## InGaSe2, sheet
PBE results
remark: doubtful
ionization energy: 5.70 eV

## Bi2Sb2SeTe2S3, sheet
PBEsol+D3 results
remark: doubtful
ionization energy: 5.27 eV

## rutile TiO2 (space group P42/mnm), (101) surface, 5.0 Å film
PBE results
ionization energy: 6.96 eV
observed: TiO2 (P42/mnm): ionisation energy 8.2 eV ((110) face)

## MoWO<sub>6</sub> (space group Amm2), 2D form, 2 layers
r2SCAN results
remark: doubtful
ionization energy: 8.04 eV

## NiCs<sub>2</sub>O<sub>2</sub> (space group I4/mmm), (110) slab, 12.3 Å film
PBEsol results
ionization energy: 3.63 eV

## wurtzite CdS (space group P63mc), (11-20) surface, 8.3 Å film
PBE0@PBE results
ionization energy: 7.16 eV
observed: CdS (P63mc): ionisation energy 7.26 eV (photoemission)

## Ge<sub>2</sub>SiH, 2D form, with Br for the outermost H
HSE06 results
ionization energy: 5.84 eV

## In2CS (space group P3m1), (11-20) surface, 3.8 Å film
PBE results
ionization energy: 5.03 eV

## orthorhombic tridymite (silicon dioxide) (space group C222<sub>1</sub>), (110) slab, 13.1 Å film
PBE results
ionization energy: 6.46 eV
observed: SiO2 (amorphous): ionisation energy 9.4 eV

## GaAl<sub>2</sub>NP<sub>2</sub> (space group P3m1), (11-20) slab, 5.5 Å film
PBEsol results
ionization energy: 5.38 eV

## ZnCdMg<sub>2</sub>O<sub>4</sub> (space group P3m1), (11-20) slab, 5.0 Å film
PBE results
ionization energy: 5.61 eV

## 2H-molybdenum(IV) telluride (space group P6<sub>3</sub>/mmc), 2D form, 3 layers
HSE06@PBE results
ionization energy: 4.82 eV
observed: MoTe2 (P63/mmc): ionisation energy 4.9 eV ((0001) face, photoemission)